First-principles data

Calculations on yttrium niobate (YNbO4) (P21/c, #14) (+1.2% isotropic strain within the (001) plane) with PBEsol yield a calculated Eg^dir of 2.221 eV. In the lab, unstrained YNbO4 (C2/c) shows an optical gap of 4.3 eV (luminescence excitation spectrum).
Calculations on KScO2 (R-3m, #166) with PBE yield a calculated Eg^dir of 4.140 eV.
Calculations on SrSnN2 (P4/nmm, #129) (under 20 GPa pressure) with HSE06@PBE yield a calculated Eg^dir of 2.247 eV.
With GW (G0W0 from PBE), we obtain for SnSi3C4 (P-43m, #215) (-1.6% [111] uniaxial strain) a calculated Eg^dir of 2.417 eV.
With HSE06, we obtain for GaAlO3 (Cm) a calculated Eg^dir of 4.899 eV. When GaAlO3 (alloy, R-3c) is measured, the band gap is 6.45 eV (film, XPS energy-loss onset).
Calculations on gallium phosphide (GaP) with PBE yield a calculated Eg^dir of 1.577 eV. Experiment gives it a smallest direct gap of 2.88 eV.
With HSE06@PBE, we obtain for GaAlN2 (Pmc21) (on the lattice of InAlN2) a calculated Eg^dir of 3.021 eV.
Calculations on Sr2SbTaO6 (I4/m, #87) with HSE06@PBE yield a calculated Eg^dir of 2.979 eV.
Calculations on Sn4S5Se3 (Cm, #8) (-3% isotropic strain within the (100) plane) with HSE06@PBE yield a calculated Eg^dir of 0.776 eV. Experimentally, unstrained SnS1.25Se0.75 (alloy, P-3m1) has an optical gap of 1.71 eV (300 K, piezoreflectance).
Calculations on GeSnS4 (I-4, #82) with PBE0@PBE yield a calculated Eg^dir of 3.774 eV.
With HSE06@PBE, we obtain for Ga7AlN8 (Cm, #8) (-1.5% [010] uniaxial strain) a calculated Eg^dir of 3.196 eV.
With GW (G0W0 from PBE), we obtain for cubic perovskite barium titanate (-3% isotropic strain within the (111) plane) a calculated Eg^dir of 3.036 eV. As measured, unstrained BaTiO3 (Pm-3m) has a band gap of 3.41 eV (thermal gap from high-temperature equilibrium conductivity (above 600 C), conductivity minimum vs PO2).
Calculations on MgCdSn2O6 (Cm, #8) (-3% [100] uniaxial strain) with PBE0 yield a calculated Eg^dir of 3.483 eV.
Calculations on a nanosheet of BiInBr6 with HSE06 yield a calculated Eg^dir of 4.069 eV.
Calculations on InGaSn2O6 (R3, #146) with PBEsol yield a calculated Eg^dir of 1.454 eV.
With GW (G0W0 from PBE), we obtain for Si2GeO6 (C2, #5) a calculated Eg^dir of 8.161 eV.
With SCAN, we obtain for AlIn3N4 (Cm, #8) (-2.25% (010) biaxial strain, out-of-plane dimension fixed) a calculated Eg^dir of 0.909 eV.
With GFN1-xTB (tight binding), we obtain for h-BN (P63/mmc) (-0.8% uniaxial strain along [11-20]) a calculated Eg^dir of 3.373 eV. As measured, BN (hexagonal (h-BN), P63/mmc) has a smallest direct gap of 6.45 eV (film, doped, 300 K, photocurrent excitation spectroscopy).
With r2SCAN, we obtain for Mg2CdZnTe4 (Pm, #6) a calculated Eg^dir of 2.026 eV.
With GW (G0W0 from PBEsol), we obtain for rock salt lithium chloride a calculated Eg^dir of 8.730 eV. In experiments on it, the band gap is 9.4 eV (NaCl structure).
With GW (G0W0 from PBE), we obtain for CuPt-ordered GaAlAs2 a calculated Eg^dir of 1.724 eV.
Calculations on YCu2GaO4 (P-3m1) (on the lattice of ScCu2GaO4) with mBJ yield a calculated Eg^dir of 2.291 eV.
Calculations on TaNbO5 (Pm, #6) (-1.5% [100] uniaxial strain) with GW (G0W0 from PBE) yield a calculated Eg^dir of 3.573 eV.
With r2SCAN, we obtain for Si2C3 (I-4m2, #119) (+2.4% strain along the [001] axis, no transverse cell relaxation) a calculated Eg^dir of 2.035 eV.